When YCo4Ga (F-43m) is calculated with rMS-RPBEl, the calculated Eg is 0.00 eV.

We ran HSE on yttrium gallium oxide (Y4Ga2O) (I4/mmm, #139) (remark: doubtful: the average over energy may be far from the value at the Fermi level itself, and can even change the other way) and found that its density of electronic states g(E) within roughly 0.2 eV on either side of the Fermi level is 0.191 states/eV per atom.

When AgAlC4P2N2 (Cmm2, #35) is calculated with DD-PBE0, the calculated minimum direct energy gap is 5.906 eV.

When Ti4WCo3 (P4/mmm) is calculated with DFT-LDA, the E_form is -0.35 eV per atom.

When the Ba-Pt-Ga compound Ba2PtGa (R3m, #160) is calculated with r2SCAN+rVV10, the density of electronic states g(E) within roughly 0.2 eV on either side of the Fermi level is 1.040 states/eV per atom.

We ran PBEsol0 on HgCN2 (R-3m, #166) and found that its lowest ω_opt(Γ) (< 0 if imaginary) is 138.0 cm-1.

When wurtzite InP (P63mc) (-2.4% uniaxial strain along [11-20], other dimensions held) is calculated with r²SCAN, the E(ε) − E(0) is 5.591 meV/atom and the tension-positive uniaxial stress is -2.950 GPa.

We ran GGA-PBEsol on ordered In0.75Al0.25P0.75As0.25 (R3m, #160) (remark: doubtful) and found that its static dielectric constant κ is 13.7.

We ran r2SCAN+SOC on Fe3Ge (Pm-3m) (-1% uniaxial strain along [111]) and found that its density of electronic states g(E) within roughly 0.2 eV on either side of the Fermi level is 0.385 states/eV per atom, its largest atomic spin magnetic moment is 2.702 Bohr magnetons and its highest atom-resolved orbital moment mL in absolute value is 0.051 Bohr magnetons. Experiment gives unstrained Fe3Ge (Pm-3m) an ordered moment of 2.2 μB (for Fe, magnetization and Mossbauer spectroscopy).

We ran r²SCAN on yttrium niobium oxide (YNbO4) (Cmc21, #36) and found that its lowest ω_opt(Γ) (< 0 if imaginary) is 80.20 cm-1, its relative permittivity εr (electronic contribution, averaged over directions) is 4.719 and its long-wavelength index of refraction (isotropic average) is 2.172.

We ran GGA-PBEsol on K2NaLiZn2Se4 (C222) (on the lattice of K2NaLiZn2Te4) (remark: doubtful) and found that its relative permittivity εr (electronic contribution, averaged over directions) is 5.189 and its long-wavelength index of refraction (isotropic average) is 2.278.

We ran GGA-PBEsol on ε-TaN (P-62m, #189) (under an applied pressure of 4 GPa) and found that its average volume per atom is 11.1 Å³/atom. In experiments on TaN (P-62m) at ambient pressure, the volume is 11.34 Å³/atom (diffraction).

When ordered InSe0.75S0.25 (R3m, #160) (-1% uniaxial strain parallel to [11-20]) is calculated with TM, the calculated Eg is 0.79 eV.

When TiMo2CN2 (P3m1, #156) is calculated with r²SCAN (remark: without LO-TO splitting), the highest phonon wavenumber at q = 0 (without LO–TO splitting) is 730 cm-1.

We ran r2SCAN+rVV10 on the Nb-Cu compound Nb4Cu (Fmmm, #69) and found that its density of electronic states g(E) within roughly 0.2 eV on either side of the Fermi level is 0.862 states/eV per atom.

When lanthanum nickel silicide (La2Ni3Si) (P-6m2, #187) is calculated with DFT-LDA, the E_form is -0.50 eV per atom.

We ran GGA-PBEsol on gold thallium indium oxide (Au3Tl2InO6) (C2/m, #12) (remark: without LO-TO splitting) and found that its highest phonon wavenumber at q = 0 (without LO–TO splitting) is 585 cm-1.

We ran GGA-PBEsol on 2H-BaNiO3 (under biaxial strain of +1.5% in the (10-10) plane, other dimensions fixed) and found that its calculated Eg is 1.03 eV.

We ran TASK on strontium magnesium selenide (Sr2MgSe3) (Immm, #71) and found that its calculated minimum direct energy gap is 4.205 eV.

We ran MS1 on the Ba-Mg-Cu compound BaMg2Cu2 (I4/mmm, #139) (at the lattice parameters of CaMg2Cu2) and found that its density of electronic states g(E) within roughly 0.2 eV on either side of the Fermi level is 0.504 states/eV per atom.

We ran HSE on PbZrO3 (P21/m) and found that its calculated Eg is 3.86 eV.

We ran PET-MAD-S 1.6 (machine-learned potential) on Hg3SSe2 (P3m1, #156) (-2.4% uniaxial strain parallel to [11-20]) and found that its lowest ω_opt(Γ) (< 0 if imaginary) is 14.69 cm-1.

When barium copper selenide (BaCu2Se2) (I41/amd, #141) is calculated with rSCAN, the calculated Eg is 1.74 eV. In experiments on BaCu2Se2 (Pnma), the band gap is 1.8 eV (powder, 295 K, diffuse reflectance).

When silver lithium lanthanum phosphide (AgLi2LaP2) (P-3m1, #164) is calculated with LDA (VWN) (remark: doubtful), the direction-averaged hole mass mh (harmonic mean) is 0.425 mₑ.

When hafnium titanium nitride (HfTiN) (P3m1, #156) is calculated with PET-OMat-S (machine-learned potential), the shear modulus (VRH average) is 77.65 GPa, the VRH-averaged elastic modulus E is 200.6 GPa, the elastic modulus C11 is 319.6 GPa, the elastic modulus C12 is 78.28 GPa, the elastic modulus C13 is 82.30 GPa and the elastic modulus C33 is 320.1 GPa.

When the Rh-Ni-Al compound Rh2NiAl (P4/mmm, #123) is calculated with HSE, the lowest ω_opt(Γ) (< 0 if imaginary) is 141.5 cm-1.

We ran GGA-PBEsol on cadmium yttrium nitride (CdY3N) (Pmmm, #47) and found that its density of electronic states g(E) within roughly 0.2 eV on either side of the Fermi level is 0.738 states/eV per atom, its shear modulus (VRH average) is 36.85 GPa, its VRH-averaged elastic modulus E is 94.27 GPa, its intraband plasma frequency ωp (isotropic average) is 3.177 eV, its product of resistivity and electron mean free path, averaged over directions is 18.66 10⁻¹⁶ Ω m² and its isotropic Poisson ratio (VRH) is 0.279.

When Al3PAs2 (Pmm2, #25) is calculated with r²SCAN, the lowest ω_opt(Γ) (< 0 if imaginary) is 74.67 cm-1, the κl,avg (300 K) is 49.34 W/(m K) and the mean κ_lat of the monoisotopic crystal at room temperature is 49.34 W/(m K).

When silver boride (Ag3B) (P6322, #182) (at the lattice parameters of Pd3B) is calculated with SCAN, the calculated Eg is 0.00 eV.

When ScGaAl2N4 (P-42m) (-4.5% uniaxial strain along [001]) is calculated with MACE-MPA-0 (machine-learned potential), the average volume per atom is 11.7 Å³/atom.

When MgZnS2 (P3m1) (at 4 GPa) is calculated with GGA-PBEsol, the average volume per atom is 19.8 Å³/atom.

We ran r2SCAN+rVV10 on the Fe-Ni-Ru compound Fe2NiRu5 (I4/mmm, #139) and found that its average volume per atom is 12.2 Å³/atom.